PBE gives a (100)-oriented surface of orthorhombic ordered W0.5Mo1.5N in Imm2 (slab thickness = 6.3 Å) a mean distance to the nearest neighbour of 2.080 Å, a distance between the film's outermost nuclei of 4.519 Å and a shortest distance between two atoms of 1.989 Å. LDA gives a (100)-oriented surface of monoclinic CoGe (slab thickness = 11.4 Å) a density of states within about 0.2 eV of the Fermi level of 0.749 states/eV per atom. optB88-vdW gives a nanosheet of monoclinic As2Te3 in C2/m (1 ML) (remark: doubtful: it includes the strain energy of another functional's geometry) an energy of formation of 0.13 eV/atom. PET-OMAD-S (machine-learned potential) gives a (11-20)-oriented surface of trigonal yttrium scandium indium nitride (YScInN3) in P3m1 (slab thickness = 8.4 Å) a surface energy of 2.15 J/m2. PBE+D3 gives the neutral point defect V_Hg (site 2 of 2) in rhombohedral ordered Cd0.5Hg0.5Te in R3m (32-atom host supercell) a calculated widest gap near the Fermi level of 0.232 eV and a calculated gap between filled and empty levels of 0.000 eV. HSE06@PBE gives hexagonal Na3Sb in P63/mmc a calculated smallest direct gap of 0.962 eV. Experimentally, it has a band gap of 1.1 eV (hexagonal, n-type photocathode). PBEsol gives a (001)-oriented surface of monoclinic ordered Ge0.5Si0.5O2 in P21 (slab thickness = 7.0 Å) a surface energy of 1.58 J/m2. PBE predicts that the point defect Mn_Pt in orthorhombic Ir2PtCu2Al3 intermetallic in Cmm2 (1-in-4 replacement) has a lattice constant a of 5.406 Å, a lattice constant b of 7.574 Å, a lattice constant c of 5.431 Å, a mean distance from the doped site to its 12 nearest neighbours of 2.693 Å and a change in volume per atom of -0.081 %. LDA predicts that the (11-20) surface of CdZnPF in P-6m2 (6.1 Å film) has a surface energy of 0.51 J/m2. PBEsol predicts that a (11-20)-oriented surface of hexagonal Cr2SbTe in P-6m2 (slab thickness = 6.0 Å) has a mean distance to the nearest neighbour of 2.658 Å, a distance between the film's outermost nuclei of 4.204 Å and a shortest distance between two atoms of 2.631 Å. PBEsol gives the neutral point defect V_Ag (site 4 of 4) in monoclinic AgAl intermetallic in Pm (32-atom host supercell) a density of states within about 0.4 eV of the Fermi level of 0.322 states/eV per atom. PBE predicts that hexagonal hafnium zirconium nitride (Hf5ZrN6) in P-62m has a lattice constant a of 5.482 Å, a lattice constant c of 5.459 Å, a density of 12.48 g/cm³, a mean distance to the nearest neighbour of 2.272 Å and a shortest distance between two atoms of 2.267 Å. SevenNet-0 (machine-learned potential) predicts that the neutral point defect V_O in wurtzite BeO in P63mc (36-atom supercell, Be-rich conditions) has a defect formation energy of 3.15 eV. PBEsol predicts that a (11-20)-oriented surface of ilmenite-type ZnTiO3 (slab thickness = 10.1 Å) has a calculated band gap of 2.58 eV. As measured, bulk ZnTiO3 (R-3) has a band gap of 3.06 eV. PBEsol gives the point defect Nb_Hf in trigonal Ti2HfCN2 in P3m1 (1-in-4 replacement) a density of states within about 0.4 eV of the Fermi level of 0.364 states/eV per atom. PBE predicts that γ-TiCu in P4/nmm (remark: doubtful: it includes the strain energy of another functional's geometry) has an energy of formation of -0.13 eV/atom. Experimentally, it has a formation enthalpy of -22.25 kJ/mol, or -0.1153 eV/atom (calorimetry). MACE-MPA-0 (machine-learned potential) predicts that hexagonal CaMg9Fe2 intermetallic in P6/mmm has a bulk modulus of 35 GPa. LDA gives Li5Cl3Br2 in R-3m an energy of formation of -1.94 eV/atom. HSE06@PBE gives a (010)-oriented surface of monoclinic ordered Ga0.2Al0.8As in Cm (slab thickness = 4.0 Å) a calculated band gap of 2.58 eV. LDA gives a (110)-oriented surface of orthorhombic iron cobalt nickel boride (Fe2CoNiB2) in Fmm2 (slab thickness = 7.0 Å) a spin polarisation near the Fermi level of -37.56 %. RPBE gives the point defect N_O (10-fold site) in tetragonal ordered Hf0.5Zr0.5O2 in P-4m2 (x_N = 12.5%) a net spin moment of the cell of 1 μB and a largest spin moment on one atom of 0.272 μB. r2SCAN gives tetragonal bismuth titanium aluminum oxide (Bi2TiAlO6) in I4mm a density of states within about 0.4 eV of the Fermi level of 0.185 states/eV per atom, a spin polarisation near the Fermi level of 52.73 % and a largest spin moment on one atom of 0.583 μB. LDA gives a (110)-oriented surface of L10 PtMn (slab thickness = 10.1 Å) (remark: not the ground state) a work function of 5.06 eV. rigid-ion Morse (force field) gives a (100)-oriented surface of monoclinic zinc tin oxide (ZnSnO3) in C2/m (slab thickness = 19.0 Å) a surface energy of 1.03 J/m2.